Computed values

Crystal & Space group & Case & Functional & Remark & Static dielectric constant & measured \\
\hline
LiBPbO$_4$ & No. 82 & - & DFT-PBEsol & - & 11 & - \\
YGaN2 & P3m1 & - & DFT-PBEsol & doubtful & 14 & - \\
In$_3$BP$_4$ & No. 215 & - & DFT-PBEsol & doubtful & 16 & - \\
rock-salt BaS & Fm-3m & -2.4% biaxial strain in the (110) plane & DFT-PBEsol & - & 14 & unstrained BaS (Fm-3m): static permittivity 11.3 \\
K2PdC2 & P-3m1 & - & DFT-PBEsol & - & 11 & - \\
Na$_4$H$_3$F & No. 221 & - & DFT-PBEsol & - & 8 & - \\
c-boron phosphide & - & -1.5% equibiaxial strain in (001) & DFT-PBEsol & - & 9 & unstrained BP (F-43m): static permittivity 11 \\
YScInN$_3$ & No. 156 & - & DFT-PBEsol & - & 46 & - \\
rhombohedral aluminum carbide & No. 166 & -0.5% equibiaxial strain in (0001) & DFT-PBEsol & - & 17 & - \\
ScInSi$_2$O$_7$ & No. 5 & - & DFT-PBEsol & - & 10 & - \\
rock-salt calcium sulfide & - & pressure: 1 GPa & DFT-PBEsol & - & 11 & CaS (Fm-3m) at ambient pressure: static permittivity 9.3 \\
BaSr$_3$N$_2$Br$_2$ & No. 6 & - & DFT-PBEsol & - & 18 & - \\
B3 beryllium telluride & - & +0.75% equibiaxial strain in (001) & DFT-PBEsol & - & 9 & - \\
ordered K$_2$Te$_{0.75}$Se$_{0.25}$ & No. 221 & - & DFT-PBEsol & - & 6 & - \\
ScInN2 & R3m & - & DFT-PBEsol & - & 13 & - \\
Rb$_6$Te$_2$Se & No. 71 & - & DFT-PBEsol & - & 6 & - \\
Ca$_2$MgC$_3$N$_6$ & No. 12 & - & DFT-PBEsol & - & 8 & - \\
MgAl2GeN4 & I-4 & - & DFT-PBEsol & - & 9 & - \\
MgGeN$_2$ (magnesium germanium nitride) & No. 166 & - & PW91 & - & 24 & - \\